{"compound": "LaAu₃GaAl", "space_group": "P2/m", "method": "RPBE", "formation energy [eV/atom]": -0.60}
{"compound": "ScB₂N₃", "space_group": "Cm", "method": "GGA-PBE", "computed smallest direct gap [eV]": 1.083}
{"compound": "ordered Mg₀.₂₅Cd₀.₇₅O", "space_group": "Cm", "method": "GGA-PBE", "density [g/cm³]": 5.607, "mean distance to the nearest neighbour [Å]": 2.109, "lattice constant a [Å]": 12.98, "lattice constant b [Å]": 3.553, "lattice constant c [Å]": 6.197, "β of the conventional cell [°]": 118.2}
{"compound": "GeTi₃C₃Sn", "space_group": "P3m1", "method": "rev-vdW-DF2", "remark": "doubtful: it includes the strain energy of another functional's geometry", "formation energy [eV/atom]": -0.05}
{"compound": "Mn₂PI", "space_group": "Cm", "system": "ε = -3% along [100], all other strain components zero", "method": "GGA-PBE", "remark": "doubtful", "mean electron effective mass [m_e]": 0.55}
{"compound": "AgCrTe₂", "space_group": "R3m", "system": "under biaxial strain of +2% in the (0001) plane", "method": "revPBE+U", "computed band gap [eV]": 0.00}
{"compound": "WSSe", "space_group": "P3m1", "method": "LDA", "hole mass (harmonic mean over directions) [m_e]": 0.837}
{"compound": "HfVCN", "space_group": "R3m", "method": "r2SCAN+rVV10", "computed band gap [eV]": 0.00}
{"compound": "Na₃WN₃", "space_group": "Cc", "system": "(010) in-plane biaxial strain of +1.5%, no out-of-plane cell relaxation", "method": "r²SCAN", "remark": "doubtful", "hole mass (harmonic mean over directions) [m_e]": 3.200}
{"compound": "wurtzite indium arsenide", "expt.": "InAs (F-43m): formation enthalpy -13.5 kcal/mol, or -0.293 eV/atom (298 K)", "method": "GGA-PBEsol", "formation energy [eV/atom]": -0.19}
{"compound": "BaSrHf₂O₆", "space_group": "Amm2", "method": "LDA", "longest distance from Sr to its first shell of neighbours [Å]": 2.908}
{"compound": "CsAuSe", "space_group": "Cmcm", "system": "under uniaxial strain of +3.6% in the [100] direction", "method": "HSE06@PBE", "computed smallest direct gap [eV]": 2.744}
{"compound": "W₂Mo₂S₇Se", "space_group": "Pm", "method": "GFN1-xTB (tight binding)", "remark": "doubtful: it relaxed to a cell whose proportions differ from the given one's by over 8%", "lowest optical phonon at the zone centre (negative if imaginary) [cm⁻¹]": 22.77}
{"compound": "ZrNbSi2", "space_group": "Immm", "method": "PET-OMat-S (machine-learned potential)", "volume [Å³/atom]": 17.1}
{"compound": "In₂GaPAs₂", "space_group": "Imm2", "system": "under biaxial strain of +1.5% in the (100) plane", "method": "r²SCAN", "volume [Å³/atom]": 26.1}
{"compound": "ordered Sn₀.₂₅Ge₀.₇₅", "space_group": "P4̄m2", "system": "under uniaxial strain of +1% in the [110] direction", "method": "GGA-PBEsol", "volume [Å³/atom]": 25.7}
{"compound": "ordered Ba₀.₅Sr₀.₅Cl₂", "space_group": "P4/mmm", "method": "GGA-PBEsol", "bulk modulus [GPa]": 36}
{"compound": "NaMgPO3", "space_group": "C2/c", "system": "on the lattice of NaMgBO3", "method": "optB86b-vdW", "density of states within about 0.4 eV of the Fermi level [states/eV per atom]": 0.151}
{"compound": "rutile hafnium oxide", "method": "GGA-PBE", "energy relative to the Pca21 structure [meV/atom]": -4.39}
{"compound": "Ga₅AlN₆", "space_group": "P3m1", "system": "under biaxial strain of -1.2% in the (0001) plane", "method": "vdW-DF-cx", "computed smallest direct gap [eV]": 2.193}
{"compound": "CaCu5-type lanthanum pentanickel", "space_group": "P6/mmm", "system": "under biaxial strain of -1.6% in the (0001) plane", "expt.": "unstrained LaNi5 (P6/mmm): volume 14.42 Å³/atom (diffraction)", "method": "GGA-PBEsol", "volume [Å³/atom]": 13.4}
{"compound": "GaAl₂N₃", "space_group": "P3m1", "system": "under biaxial strain of +0.75% in the (101̄0) plane", "expt.": "GaAl2N3 (alloy, P63mc): band gap 4.87 eV (film, optical transmittance and reflectance)", "method": "GW (G0W0 from PBE)", "computed smallest direct gap [eV]": 4.269}
{"compound": "4H-SiC", "space_group": "P63mc", "system": "-1% biaxial strain in the (0001) plane", "expt.": "unstrained SiC (3C, F-43m): smallest direct gap 6.0 eV (298 K)", "method": "HSE06@PBE", "computed smallest direct gap [eV]": 4.389}
{"compound": "Pt2Sb3", "space_group": "P63/mmc", "method": "GGA-PBE", "remark": "doubtful", "density of states within about 0.2 eV of the Fermi level [states/eV per atom]": 0.589}